Simulation summary

barium cobaltite in Pbcm
functional: r²SCAN+U
largest atomic moment: 2.85 μB
magnetisation: 0.00 T
lead of parallel spins over the best other order: -227 meV per magnetic atom
measured: BaCoO3 (hexagonal, chains of face-sharing CoO6 octahedra, P63/mmc): ordered moment 0.53 μB (for Co, neutron powder diffraction)

FeCa$_{4}$Se$_{5}$ in R-3m
functional: DFT-r2SCAN
density: 4.15 g/cm³
energy above competing phases: 79 meV/atom
cohesive energy: 4.43 eV/atom